First-principles data

DFT-LDA predicts that Ru2PtNi (space group Cmmm) (+0.8% biaxial strain in the (100) plane) has a theoretical band gap of 0.00 eV.

hybrid DFT (HSE06) gives BaHfV2O8 (space group P-3m1) (-1% biaxial strain in the (10-10) plane) a theoretical band gap of 4.58 eV.

In the lab, In3AlP4 (alloy, P63mc) shows a band gap of 2.05 eV (nanostructure, 300 K, cathodoluminescence). optB88-vdW gives In3AlP4 (space group R3m) a theoretical band gap of 0.91 eV.

When unstrained Na2PdC2 (P-3m1) is measured, the smallest direct gap is 2.09 eV (powder, diffuse reflectance). hybrid DFT (HSE06) gives Na2PdC2 (space group P-3m1) (-3.6% uniaxial strain along [0001], other dimensions held) a theoretical band gap of 1.41 eV.

LDA (VWN) gives GaAl2P2As (space group I-4m2) (+3% uniaxial strain along [110]) a theoretical band gap of 1.30 eV.

HISS predicts that Sc3Bi2 (space group R-3m) has a theoretical band gap of 0.00 eV.

Measurements on unstrained In3GaAs4 (alloy, F-43m) find a band gap of 0.57 eV (13 K, photoluminescence). HISS gives In3GaAs4 (space group R3m) (on the lattice of In3GaP4) a theoretical band gap of 1.16 eV.

DFT-LDA gives Ti2Mo2S5Te3 (space group P3m1) (+1.5% uniaxial strain along [1-100]) a theoretical band gap of 0.00 eV.

DD-r2SCANH gives Sr3Sc2O6 (space group I4/mmm) (on the lattice of Sr3Al2O6) a theoretical band gap of 5.07 eV.

In the lab, unstrained ZrGe (Pnma) shows a band gap of 0 eV (metallic, no gap). DFT (PBEsol) predicts that zirconium monogermanide (space group Cmcm) (-3% biaxial strain in the (001) plane) has a theoretical band gap of 0.00 eV.

GLLB-SC predicts that Zr2TiPt3GeSi2 (space group Imm2) has a theoretical band gap of 1.63 eV.

hybrid DFT (HSE06) gives Na3PTe4 (space group I-43m) a theoretical band gap of 0.47 eV.

In the lab, NiC2N2S2 (C2/m) shows a band gap of 2.5 eV (powder, diffuse reflectance). rVV10 predicts that NiC2N2S2 (space group C2/m) has a theoretical band gap of 0.48 eV.

PBEsol+DMFT gives Ti3Mo2 (space group R-3m) a theoretical band gap of 0.00 eV.

hybrid DFT (HSE06) gives LiYS2 (space group I41/amd) a theoretical band gap of 2.95 eV.

WC predicts that Ba2AlTaO6 (space group Fm-3m) (+1.5% uniaxial strain along [001]) has a theoretical band gap of 3.52 eV.

DD-r2SCANH predicts that Sc2InGaO6 (space group P-3m1) (at 3 GPa) has a theoretical band gap of 4.87 eV.

hybrid DFT (HSE06) predicts that WSnS2Te2 (space group C2) has a theoretical band gap of 1.79 eV.

GW (G0W0@PBE) predicts that CaSiSeO6 (space group P312) has a theoretical band gap of 5.75 eV.

DFT (PBEsol) gives Sr2NbSnO6 (space group I4/m) a theoretical band gap of 0.00 eV.

DFT (r2SCAN) gives Pd3AgCu2 (space group P-3m1) a theoretical band gap of 0.00 eV.

DFT-LDA gives CdSc2Se4 (space group P-42m) (on the lattice of CdGa2Se4) a theoretical band gap of 1.31 eV.

HSE12s predicts that Mg5Y (space group Cmmm) (+2.4% shear strain between [001] and [100]) has a theoretical band gap of 0.00 eV.

hybrid DFT (HSE06) gives RuIn3 (space group P42/mnm) (+0.8% uniaxial strain along [110]) a theoretical band gap of 0.57 eV.